Computed values

1. LaScO3 [Pnma], on the lattice of LaLuO3: PBEsol calculated lowest direct band-gap energy E_dir 3.774 eV [measured: unstrained LaScO3 (Pnma): band gap 6.0 eV (onset of optical conductivity)]
2. trigonal STeW [P-3m1, #164], -1.5% equibiaxial strain in (0001): PBE0 calculated lowest direct band-gap energy E_dir 2.719 eV
3. GaAl2PAs2 [P3m1], -1.2% biaxial strain in the (0001) plane: GLLB-SC calculated lowest direct band-gap energy E_dir 2.486 eV
4. rutile SnO2 [P42/mnm]: PBE0 calculated lowest direct band-gap energy E_dir 3.740 eV [measured: band gap 3.5 eV (n-type electrode)]
5. orthorhombic F3LiZn [Cmcm, #63], 16 GPa: GLLB-SC calculated lowest direct band-gap energy E_dir 8.495 eV
6. rhombohedral Al2GaIn4P7 [R3m, #160], 1 GPa: PBE calculated lowest direct band-gap energy E_dir 0.816 eV
7. orthorhombic Ba2O6TiZr [Amm2, #38]: LDA calculated lowest direct band-gap energy E_dir 3.064 eV
8. orthorhombic GeO4Sn [Cmmm, #65]: GW (G0W0 from PBE) calculated lowest direct band-gap energy E_dir 2.663 eV
9. Tl3SbS3 [R3m], +2.25% uniaxial strain along [11-20]: PBEsol calculated lowest direct band-gap energy E_dir 1.165 eV
10. rhombohedral AlO3Sc [R3c, #161], uniaxially strained by -1.2% along [0001]: WC calculated lowest direct band-gap energy E_dir 4.821 eV
11. tetragonal O8SiTiZr2 [I-4m2, #119], -1% equibiaxial strain in (001): r²SCAN calculated lowest direct band-gap energy E_dir 3.954 eV
12. tetragonal CuKN2Ti [P-4m2, #115], (001) biaxial strain, ε∥ = +1%, ε⊥ = 0: GW (G0W0 from LDA) calculated lowest direct band-gap energy E_dir 2.053 eV
13. Sb2SeTe2, sheet, both in-plane lattice constants changed by +1.6%: HSE06@PBE calculated lowest direct band-gap energy E_dir 1.160 eV
14. tetragonal AsBiCa2K2 [P4mm, #99]: PBE0@PBE calculated lowest direct band-gap energy E_dir 2.148 eV
15. cubic BrIn [Pm-3m, #221]: HSE06 calculated lowest direct band-gap energy E_dir 1.644 eV [measured: BrIn (Cmcm): smallest direct gap 2.33 eV (2 K, polarised reflection)]
16. cubic perovskite O3PbTi, starting from the Pm-3m structure: HSEsol calculated lowest direct band-gap energy E_dir 2.665 eV
17. tetragonal NbO4Sc [P-4m2, #115]: HSE06 calculated lowest direct band-gap energy E_dir 3.477 eV [measured: NbO4Sc (P2/c): optical gap 4.8 eV (from a fit with excitons, not a Tauc plot, at room temperature, by diffuse reflectance, on a powder)]
18. MgZnBr4 [Cmmm]: LDA calculated lowest direct band-gap energy E_dir 2.032 eV
19. tetragonal LuNaSSe [I4_1md, #109]: r²SCAN calculated lowest direct band-gap energy E_dir 2.318 eV
20. GeSiO4 [P-421m]: HSE06@PBE calculated lowest direct band-gap energy E_dir 4.555 eV
21. tetragonal SrZrO3 [I4/mcm], -3% uniaxial strain along [110]: optB86b-vdW calculated lowest direct band-gap energy E_dir 3.596 eV
22. monoclinic S5Se3W4 [Pm, #6], Pm configuration, 25% heteroatomic pairs: HSE06 calculated lowest direct band-gap energy E_dir 1.806 eV
23. Cl4HgZn, sheet: HSE06@PBE calculated lowest direct band-gap energy E_dir 4.016 eV
24. orthorhombic N2SeTi2 [Cmc2_1, #36]: HSE06 calculated lowest direct band-gap energy E_dir 1.714 eV
25. HfSSe5Sn2, sheet, uniaxial ε = +1% along the shortest lattice translation: HSE06@PBE calculated lowest direct band-gap energy E_dir 1.493 eV
26. tetragonal Cl4IRb5 [P4/mmm, #123], lattice parameters set to Cs5Cl4I values: HSE03 calculated lowest direct band-gap energy E_dir 4.232 eV
27. trigonal BLiSe2 [P3m1, #156], -1.5% equibiaxial strain in (0001): GW (G0W0 from PBE) (remark: doubtful: the step to a band edge, which was taken from another method's bands, may not hold here) calculated lowest direct band-gap energy E_dir 1.069 eV
28. rhombohedral HfO3Sr [R3m, #160], 10 GPa: WC calculated lowest direct band-gap energy E_dir 4.129 eV [measured: HfO3Sr (Pnma): band gap 6.1 eV (film, spectroscopic ellipsometry)]
29. sinoite (N2OSi2), (100) biaxial strain, ε∥ = +3%, ε⊥ = 0: PBE+D3 calculated lowest direct band-gap energy E_dir 4.587 eV
30. Mg2Cd2CaZnO6 [Cm]: LDA calculated lowest direct band-gap energy E_dir 1.253 eV
31. orthorhombic Al2O5Si [Pnnm, #58]: PBEsol calculated lowest direct band-gap energy E_dir 4.875 eV [measured: band gap 9.2 eV (andalusite, 300 K, normal-incidence specular reflectance)]
32. orthorhombic AsCaCdI [Pmm2, #25]: PBEsol calculated lowest direct band-gap energy E_dir 1.351 eV